GeMnO3 (space group R-3) / r2SCAN / largest spin moment on one atom 2.825 μB [measured: GeMnO3 (orthopyroxene (enstatite type), Pbca): ordered moment 4.37 μB (for Mn, 1.1 K, first Mn sublattice, neutron diffraction)]
Ba2Mn3As2O2 (space group I-4m2), -3% uniaxial strain along [110] / HSE06 / calculated band gap 0.0 eV
Ir2Co3Al5 (space group P-6m2) / PBEsol / calculated band gap 0.0 eV
Ge3P4 (space group Fd-3m) / PET-OMAD-S (machine-learned potential) / volume 19 Å³ per atom
ordered Sn0.5Ge0.5Se2, 2D form, +2.4% biaxial strain in its plane / HSEsol / electron affinity 5.6 eV
Ti3Nb3Al2C4 (space group P3m1), +1.5% biaxial strain in the (0001) plane / PET-OMAD-S (machine-learned potential) / energy relative to the unstrained cell 5.705 meV/atom / mean in-plane stress, positive in tension 4.651 GPa
HfW3Mo2N6 (space group C2/m), at 6 GPa / LDA / volume 10 Å³ per atom
Nb4InC3 (space group P63/mmc), +1.6% uniaxial strain along [0001] / SevenNet-l3i5 (machine-learned potential) / energy relative to the unstrained cell 2.984 meV/atom / uniaxial stress, positive in tension 4.375 GPa
AuGaSeTe (space group I2_12_12_1) / LDA / formation energy -0.2 eV per atom
La2NiS4 (space group I4/mmm) / HSE06 / calculated band gap 0.0 eV
Lu2Si2O7 (space group C2/m) / SCAN / calculated smallest direct gap 5.269 eV [measured: optical gap 7.15 eV (10 K, exciton peak in synchrotron VUV luminescence excitation)]
copper(I) chromite (space group R-3m) / PBEsol (remark: not the ground state) / lowest optical phonon at the zone centre (negative if imaginary) 140.3 cm⁻¹
CuCd3Zn4O8 (space group Cm) / PBEsol / net magnetic moment 0.1 μB per atom
Cr2PBi (space group P-6m2) / LDA (remark: doubtful: it includes the strain energy of another functional's geometry) / formation energy 0.2 eV per atom
ordered Mg0.125Zn0.875S0.75Se0.25 (space group P3m1), +3% biaxial strain in the (0001) plane, other dimensions held / r2SCAN / mean distance to the nearest neighbour 2.389 Å / shortest distance from Zn to its first shell of neighbours 2.354 Å / longest distance from Zn to its first shell of neighbours 2.483 Å
FeCl3 (space group P63/mcm) / r2SCAN / net magnetic moment 1.2 μB per atom
Li4BN2Cl (space group P4/mmm) / PBE / calculated smallest direct gap 2.747 eV
Mg2Cu (space group P6_222) / PBEsol / volume 18 Å³ per atom [measured: Mg2Cu (Fddd): volume 18.22 Å³/atom (diffraction)]
TiPtCuAl3 (space group Amm2) / PBEsol / volume 14 Å³ per atom
ordered HgS0.5Te0.5 (space group P3m1), -0.5% biaxial strain in the (0001) plane / Stillinger-Weber (force field) / volume 29 Å³ per atom
LiAuTa2O6 (space group R3) / WC (remark: doubtful) / mean electron effective mass 2.06 electron masses
gold dioxide (space group Cmcm), +1.6% uniaxial strain along [100] / PBE+D3(BJ) / lattice constant a 3.091 Å / lattice constant b 10.58 Å / lattice constant c 5.086 Å / density 9.143 g/cm³ / mean distance to the nearest neighbour 1.995 Å / shortest distance from O to its first shell of neighbours 1.993 Å
GaNbO4 (space group Cmmm), +1.5% biaxial strain in the (001) plane / GW (G0W0@PBE) / calculated band gap 2.7 eV
BiSbSeTe2, 2D form / PBEsol (remark: doubtful) / electron affinity 4.3 eV
antimony sulfochloride (space group Pnma) / rev-vdW-DF2 / hole mass (harmonic mean over directions) 0.673 m_e
RuFeIn2 (space group P4/mmm), at 6 GPa / MACE-MPA-0 (machine-learned potential) / volume 16 Å³ per atom
Tl2LiBiCl6 (space group P4/mmm), on the lattice of Cs2LiBiCl6 / PBEsol / lowest optical phonon at the zone centre (negative if imaginary) -28.85 cm⁻¹
matlockite-type lanthanum oxide chloride / PBEsol+D3(BJ) / calculated band gap 4.0 eV
strontium hafnium sulfide (space group P4mm) / HSE06@PBE / calculated smallest direct gap 2.216 eV
In8P7As (space group Fmm2) / HSE06 / calculated band gap 1.3 eV
FeB-type zirconium monosilicide / PBE+D2 / calculated band gap 0.0 eV [measured: band gap 0 eV (B27, metallic, no gap)]
Nb8C5 (space group R-3m) / PBEsol / density of states within about 0.4 eV of the Fermi level 0.468 states/eV per atom